First-principles data

At the r²SCAN+SOC level, cubic V3GaC (Pm-3m, no. 221) shows a density of states within about 0.2 eV of the Fermi level of 0.757 states/eV per atom, a largest spin moment on one atom of 0.976 μB and a largest orbital moment on one atom, in size of 0.020 μB. According to PET-OMat-S (machine-learned potential), rhombohedral Zn3Hg2STe4 (R3m, no. 160) has an elastic constant C44 of 16.17 GPa, a Poisson's ratio (Hill average) of 0.324, a longitudinal speed of sound in a polycrystal of 3.134 km/s, a transverse speed of sound in a polycrystal of 1.600 km/s and an elastic Debye temperature of 170.8 K. According to r2SCAN meta-GGA, monoclinic ordered NiSi0.25Ge0.75 (Pm, no. 6) ((010) plane strained biaxially by +3%, remaining dimensions unchanged) has a mean distance to the nearest neighbour of 2.348 Å, a shortest distance from Si to its first shell of neighbours of 2.288 Å and a longest distance from Si to its first shell of neighbours of 2.471 Å. According to HSE06 hybrid DFT, tetragonal Ca2AuCu4As3 (P-4m2, no. 115) (+1.2% (001) biaxial strain) has a density of states within about 0.2 eV of the Fermi level of 0.185 states/eV per atom. At the DFT-LDA level, monoclinic TiMo2S8 (C2/m, no. 12) (using the ZrMo2S8 cell parameters) shows a calculated band gap of 0.00 eV. At the MACE-MPA-0 (machine-learned potential) level, tetragonal Sr2Rh4NiSb3 (P-4m2, no. 115) (remark: without LO-TO splitting) shows a top optical phonon of 199 cm⁻¹. According to r2SCAN meta-GGA, rhombohedral V6Ru7 (R-3m, no. 166) has a volume of 13.4 Å³ per atom. At the DFT (PBEsol) level, Cu3Au-type PdCu3 (uniaxial strain ∥ [111]: -3%) shows a volume of 12.1 Å³ per atom. Experiment gives unstrained PdCu3 (Pm-3m) a volume of 12.56 Å³/atom (diffraction). According to r2SCAN meta-GGA, monoclinic MgVO2 (C2/m, no. 12) has an elastic Debye temperature of 801.3 K. According to DFT (PBEsol), Mo4Ag (I4/m) has a density of states within about 0.2 eV of the Fermi level of 0.921 states/eV per atom, a shear modulus (Hill average) of 69.61 GPa, a Young's modulus (Hill average) of 190.1 GPa, an elastic constant C11 of 327.2 GPa, an elastic constant C12 of 168.1 GPa and an elastic constant C13 of 195.1 GPa. According to r2SCAN meta-GGA, monoclinic MgAgScSe3 (Cm, no. 8) (using the MgAgGaSe3 cell parameters) (remark: doubtful) has a hole mass (harmonic mean over directions) of 1.169 m_e. According to DFT (PBEsol), tetragonal Cu2ZnGaTe4 (I-4, no. 82) (uniaxial strain ∥ [100]: +0.5%) has a calculated band gap of 0.00 eV. At the r2SCAN meta-GGA level, rhombohedral MgCd3SeTe3 (R3m, no. 160) shows a density of 5.178 g/cm³, a mean distance to the nearest neighbour of 2.759 Å, a lattice constant a of 4.534 Å, a lattice constant c of 44.49 Å and a mean distance from the Mg site to its 4 nearest neighbours of 2.717 Å. At the PBEsol+DMFT level, TiCuAl2 (P4/mmm) (on the lattice of TiPtAl2) shows a largest lasting moment of a d shell in the paramagnet of 0.238 μB, a largest instantaneous moment of a d shell of 1.639 μB and a mass enhancement of the quasiparticles of 1.181. At the HISS+SOC level, hexagonal Hf6Sb2As (P-62m, no. 189) shows a volume of 20.6 Å³ per atom. At the MEAM (force field) level, tetragonal CrCo7 (P4/mmm, no. 123) shows a volume of 11.1 Å³ per atom.